[SevenNet-0 (machine-learned potential)] PbGeAs2 (No. 122), at the lattice parameters of CdGeAs2: lowest Γ-point phonon frequency excluding acoustic modes (imaginary reported as negative) = -46.38 cm⁻¹
[r2SCAN] AuGeAs2 (No. 12), at p = 5 GPa: lattice constant a = 11.15 Å, unit cell dimension b = 3.622 Å, c = 3.998 Å, mass per unit volume = 9.167 g/cc, average nearest-neighbour interatomic distance = 2.530 Å, minimum first-shell distance around Ge = 2.697 Å
[r2SCAN] kesterite copper zinc germanium sulfide, ε_biax = +3% in the (110) plane, all other strains zero: lowest Γ-point phonon frequency excluding acoustic modes (imaginary reported as negative) = 75.35 cm⁻¹
[r2SCAN+D3(BJ)] AlSiP (No. 160): calculated direct band gap = 2.264 eV
[r2SCAN] BaCaH2N2 (I41md): electron effective mass = 0.34 m0
[r2SCAN] Ag2CO3 (P21/m), +0.75% biaxial strain in the (010) plane: calculated direct band gap = 1.559 eV
[PBEsol] B2 PdCu, biaxially strained by -0.5% in the (111) plane: atomic volume = 12.9 Å³/atom [measured: unstrained PdCu (Pm-3m): volume 13.34 Å³/atom (diffraction)]
[r2SCAN+D4] AgCuF6 (No. 149): largest on-site spin moment = 1.060 Bohr magnetons
[LDA] CaAuAs (Amm2): calculated energy gap = 0.00 eV
[HSE06] SrPtGe3 (No. 42): atomic volume = 20.5 Å³/atom
[revPBE0+SOC] Sn2Ge3SeTe4 (R3m), -2.4% biaxial strain in the (11-20) plane, other dimensions held: calculated energy gap = 0.57 eV
[r2SCAN] ScInN2 (P4/nmm), +0.75% biaxial strain in the (001) plane: elastic strain energy = 1.276 meV per atom, average in-plane stress (tensile positive) = 2.475 GPa